thiospinel NiRh2S4 was studied in r2SCAN, where its formation energy equals -0.59 eV/atom.

CeCo2Ge2 (I4/mmm, #139) was studied in r2SCAN, where its formation energy equals -0.54 eV/atom.

Mn10Si3Sb3 (P-62m, #189) was studied in r2SCAN, where its formation energy equals -0.06 eV/atom.

Within HSE06, La7Cu16ScO32 (C2, #5) is found to have a formation energy of -1.66 eV/atom.

RhSb3 (Im-3) was studied in r²SCAN+rVV10, where its formation energy equals -0.43 eV/atom. When it is measured, the formation enthalpy is -135.2 kJ/mol (powder, high-temperature direct synthesis calorimetry).

Bi3In3S8 (R-3m, #166) was studied in r²SCAN+rVV10, where its formation energy equals -0.49 eV/atom.

I-copper(I) tetrathiomolybdate (I-42m, #121) was studied in r²SCAN+D4, where its formation energy equals -0.53 eV/atom.

Within HSE06, magnesium pyrovanadate (C2/m, #12) is found to have a formation energy of -2.63 eV/atom. Measurements on Mg2V2O7 (phase not stated) find a formation enthalpy of -2836 kJ/mol (298 K).

InAlGeS (I212121) was studied in r2SCAN, where its formation energy equals -0.43 eV/atom.

Within vdW-DF-cx, ilmenite-type TlSbO3 is found to have a formation energy of -1.29 eV/atom.

Within r2SCAN, Ba2CaMgAl2F14 (C2/c) is found to have a formation energy of -4.07 eV/atom.

PtSnS (P213, #198) was studied in HSE06, where its formation energy equals -0.68 eV/atom.